{"formula": "RbPdCoF5 (rubidium palladium cobalt fluoride)", "sg": "Imma, no. 74", "xc": "PBE+U", "mean atomic volume [Å3/atom]": 16.9}
{"formula": "germanium monosulfide", "sg": "R3m, no. 160", "xc": "LDA", "softest optical mode frequency at q = 0 (negative if unstable) [cm-1]": 78.27}
{"formula": "PtTe2", "sg": "P-3m1", "xc": "PBEsol", "remark": "doubtful", "Fermi velocity averaged over the Fermi surface [10⁵ m/s]": 5.398}
{"formula": "SnZn3O4 (tin zinc oxide)", "sg": "P3m1, no. 156", "xc": "SevenNet-l3i5 (machine-learned potential)", "mean atomic volume [Å3/atom]": 14.1}
{"formula": "Zr3GeO8", "sg": "I-42m", "case": "-0.8% biaxial strain in the (001) plane", "xc": "LDA", "E_strain [meV/atom]": 2.317, "average in-plane normal stress (+ tensile, − compressive) [GPa]": -4.385}
{"formula": "Fe2CoNiB4 (iron cobalt nickel boride)", "sg": "Pm, no. 6", "case": "-1.5% biaxial strain in the (100) plane, other dimensions held", "xc": "PBEsol", "total magnetic moment per atom [μB/atom]": 0.13}
{"formula": "Li3SiC2", "sg": "Imm2, no. 44", "xc": "PBE", "ΔE_f [eV/atom]": 0.29}
{"formula": "L12 MnPt3", "sg": "Pm-3m", "xc": "PBEsol", "total magnetic moment per atom [μB/atom]": 1.06, "lab value": "saturation moment per atom = 1.03 μB (Cu3Au type, 77 K)"}
{"formula": "GeSc2Se2Te2", "sg": "P1, no. 1", "xc": "TPSS", "remark": "doubtful: it includes the strain energy of another functional's geometry", "relative energy vs. Imm2 ordering [meV/atom]": 28.92}
{"formula": "L10 TiGa", "case": "-2.4% biaxial strain in the (001) plane", "xc": "r2SCAN", "D(E) averaged from about 0.2 eV below to about 0.2 eV above E_F [states/eV per atom]": 0.614, "Fermi velocity averaged over the Fermi surface [10⁵ m/s]": 4.633, "E_strain [meV/atom]": 12.06, "average in-plane normal stress (+ tensile, − compressive) [GPa]": -5.315}
{"formula": "ordered Mg0.5Zn0.5SiO3", "sg": "Pmc2_1, no. 26", "xc": "HSE06@PBE", "calculated minimum direct energy gap [eV]": 6.375}
{"formula": "GaAl2P3", "sg": "P3m1", "case": "on the lattice of GaAl2As3", "xc": "WC", "calculated minimum direct energy gap [eV]": 1.365}
{"formula": "Be2YN2Cl", "sg": "P-6m2, no. 187", "case": "-1.6% biaxial strain in the (0001) plane", "xc": "PBE", "electron band mass [m₀]": 0.99}
{"formula": "zinc-blende gallium phosphide", "sg": "F-43m, no. 216", "xc": "PBE+D3", "isotropic Poisson ratio (VRH)": 0.233, "empirical Vickers hardness estimate [GPa]": 7.771, "isotropic aggregate V_P [km s⁻¹]": 6.031, "aggregate shear-wave velocity V_S [km s⁻¹]": 3.557, "Θ_D (elastic) [K]": 428.4, "lab value": "Poisson's ratio = 0.305 (298 K), Knoop hardness = 964 kgf/mm² (zincblende), longitudinal speed of sound = 6.3 km/s, transverse speed of sound = 3.75 km/s, Debye temperature = 456 K (zincblende)"}
{"formula": "Sr2HfSnO6 (strontium hafnium tin oxide)", "sg": "C2/m, no. 12", "case": "at 1.5 GPa", "xc": "mBJ", "calculated E_gap [eV]": 5.36}
{"formula": "Rb2PtH6 (rubidium platinum hydride)", "sg": "Fm-3m, no. 225", "case": "on the lattice of Cs2PtH6", "xc": "PBEsol", "remark": "doubtful", "bulk modulus B_0 [GPa]": 9}
{"formula": "LiGaNb2O6 (lithium gallium niobium oxide)", "sg": "Pmm2, no. 25", "case": "at 8 GPa", "xc": "HSE06", "calculated E_gap [eV]": 0.00}
{"formula": "SrPbTi2O6", "sg": "Pmm2", "xc": "SevenNet-0 (machine-learned potential)", "remark": "doubtful: it relaxed to a cell whose proportions differ from the given one's by over 8%", "mean atomic volume [Å3/atom]": 14.0}
{"formula": "Ti2CS2", "sg": "I4/mmm", "case": "at 6 GPa", "xc": "LDA", "mean atomic volume [Å3/atom]": 14.6}
{"formula": "lanarkite (Pb2SO5)", "xc": "HSE06@PBE", "calculated E_gap [eV]": 4.27}
{"formula": "Bi2Mn2O3Se2", "sg": "I4/mmm", "case": "+3% uniaxial strain along [100]", "xc": "PBE", "remark": "not the ground state", "c-axis lattice parameter [Å]": 19.23, "D_calc [g/cm3]": 7.698, "average nearest-neighbor distance [Å]": 2.321, "shortest Bi–neighbor distance in the first coordination shell [Å]": 2.350, "longest Bi–neighbour distance in the first coordination sphere [Å]": 2.393, "average transverse strain [%]": -1.076}
{"formula": "ordered Zn3Mo0.5W0.5N4", "sg": "Pm, no. 6", "case": "+1.5% biaxial strain in the (010) plane, other dimensions held", "xc": "MACE-MPA-0 (machine-learned potential)", "E_strain [meV/atom]": 5.177, "average in-plane normal stress (+ tensile, − compressive) [GPa]": 4.231}
{"formula": "pyrite-type platinum diarsenide", "xc": "PBE", "length of lattice vector a [Å]": 6.059, "D_calc [g/cm3]": 10.30, "average nearest-neighbor distance [Å]": 2.476, "lab value": "a = 5.967 Å (pyrite type, X-ray diffraction), density = 10.8 g/cm³"}
{"formula": "α-boron", "sg": "R-3m, no. 166", "case": "+1.5% uniaxial strain along [1-100]", "xc": "PBEsol", "calculated minimum direct energy gap [eV]": 1.782, "lab value": "B (amorphous): smallest direct gap = 1.38 eV (film, from spectral dependence of imaginary permittivity, optical constants)"}
{"formula": "PdNiGeSi", "sg": "Pmn2_1, no. 31", "case": "+1.5% shear strain between [100] and [010]", "xc": "PBE", "average nearest-neighbor distance [Å]": 2.389, "shortest Si–neighbor distance in the first coordination shell [Å]": 2.352, "longest Si–neighbour distance in the first coordination sphere [Å]": 2.842}
{"formula": "LaLuAl2O6 (lanthanum lutetium aluminum oxide)", "sg": "P-3m1, no. 164", "xc": "r2SCAN", "length of lattice vector a [Å]": 3.541, "c-axis lattice parameter [Å]": 11.40, "D_calc [g/cm3]": 6.220, "average nearest-neighbor distance [Å]": 1.939, "shortest Al–neighbor distance in the first coordination shell [Å]": 1.775, "longest Al–neighbour distance in the first coordination sphere [Å]": 1.795}
{"formula": "bronze-phase titanium dioxide", "xc": "r2SCAN", "electron band mass [m₀]": 2.11, "lab value": "TiO2 (anatase, I41/amd): electron mass = 1 m_e (approximate)"}
{"formula": "Lu4AlNbO10 (lutetium aluminum niobium oxide)", "sg": "Cc, no. 9", "case": "-3.6% biaxial strain in the (100) plane, other dimensions held", "xc": "PBE", "average nearest-neighbor distance [Å]": 1.941, "shortest Nb–neighbor distance in the first coordination shell [Å]": 1.837, "longest Nb–neighbour distance in the first coordination sphere [Å]": 1.917}
{"formula": "NiCrO4", "sg": "Pnma", "xc": "PBEsol+U", "mean atomic volume [Å3/atom]": 11.6, "lab value": "NiCrO4 (Cmcm): volume = 11.57 Å³/atom (diffraction)"}
{"formula": "PtPdSi2 (platinum palladium silicide)", "sg": "P2_1/m, no. 11", "xc": "PBE", "length of lattice vector a [Å]": 5.628, "b lattice parameter [Å]": 3.572, "c-axis lattice parameter [Å]": 6.057, "D_calc [g/cm3]": 9.754, "average nearest-neighbor distance [Å]": 2.447}
{"formula": "ordered Zr0.5Hf0.5N", "sg": "P4/mmm, no. 123", "xc": "optB88-vdW", "Θ_D (elastic) [K]": 549.8}
{"formula": "bixbyite indium oxide", "sg": "Ia-3, no. 206", "xc": "PBE", "mean atomic volume [Å3/atom]": 13.6, "lab value": "volume = 12.94 Å³/atom (diffraction)"}